{"compound": "SrPbNdCoTi2O9", "space_group": "P3c1", "method": "r²SCAN+rVV10", "D_calc [g/cc]": 7.17, "energy above the convex hull of competing phases [meV/atom]": 26}
{"compound": "MgO", "space_group": "P6_3/mmc", "method": "r2SCAN meta-GGA", "V/N [Å^3/atom]": 9.3, "experiment": "MgO (Fm-3m): volume 9.44 Å³/atom (diffraction)"}
{"compound": "GeSb2 (0001)", "space_group": "P-3m1", "method": "r²SCAN+rVV10", "surface energy [J m-2]": 0.30}
{"compound": "Rb2Pt3S4", "space_group": "Fmmm", "system": "temperature: 300", "method": "Boltzmann equation in r²SCAN", "average lattice thermal conductivity at room temperature from the Boltzmann transport equation with r2SCAN [W m⁻¹ K⁻¹]": 2.22, "lattice thermal conductivity along the least conductive direction at room temperature (BTE, r2SCAN) [W m⁻¹ K⁻¹]": 0.36, "anisotropy factor κ_lat(max)/κ_lat(min) at room temperature from the BTE with the r2SCAN meta-GGA": 9.78, "r2SCAN average phonon linewidth-to-frequency ratio at room temperature [%]": 2.0, "relative coherence contribution to the lattice thermal conductivity at room temperature (r2SCAN) [%]": 5.00}